cotunnite hafnium dioxide in Pnma, gadolinium at the hafnium position (Gd_Hf), 6.25% Gd doping by HSE06 hybrid DFT → calculated largest gap near EF 4.671 eV, calculated energy separation between the highest filled and lowest empty states 0.000 eV, net spin magnetic moment per cell 6 μB, largest atomic spin magnetic moment 6.837 μB; vs lab value: undoped HfO2 (phase not stated): band gap = 5.8 eV
UCu2P2O10 in C2/m, N substituting for O (site 4 of 4), 1 in 20 by HSE06 hybrid DFT (remark: doubtful) → calculated largest gap near EF 2.714 eV
trirutile zinc tantalate, sulfur at the oxygen position (S_O) (site 1 of 2), 2.08% S doping by MS0 → calculated largest gap near EF 2.631 eV, calculated energy separation between the highest filled and lowest empty states 2.631 eV; vs lab value: undoped ZnTa2O6 (Pbcn): band gap = 4.36 eV
orthorhombic Br4CdNa2 in Cmmm, neutral sodium-on-cadmium antisite defect (Na_Cd), cell size N_atoms = 28 by DSH (remark: doubtful: the run may have ended in a false, metastable or unconverged electronic or spin state) → calculated largest gap near EF 5.063 eV
wurtzite indium(III) phosphide, titanium at the indium position (Ti_In), 1 in every 24 substituted by HSE06 hybrid DFT (remark: doubtful) → calculated largest gap near EF 1.541 eV; vs lab value: InP (P63mc): band gap = 1.42 eV (nanostructure, 300 K, photoluminescence)
Sr2CaNAs in Imma by GGA-PBEsol → calculated largest gap near EF 0.303 eV, calculated energy separation between the highest filled and lowest empty states 0.303 eV
trigonal Cd5MgSTe5 in P3m1, bismuth at the sulfur position (Bi_S), 1 in every 4 substituted by DD-RSH-CAM (remark: doubtful) → calculated largest gap near EF 0.839 eV, calculated energy separation between the highest filled and lowest empty states 0.839 eV
hexagonal Ca2IN in P63/mmc, neutral nitrogen-site vacancy (V_N), cell size N_atoms = 32 by r2SCAN+D3(BJ) (remark: doubtful: the moment doesn't fit the electron count, so bands are partly filled on this k-mesh) → calculated largest gap near EF 1.260 eV, calculated energy separation between the highest filled and lowest empty states 0.000 eV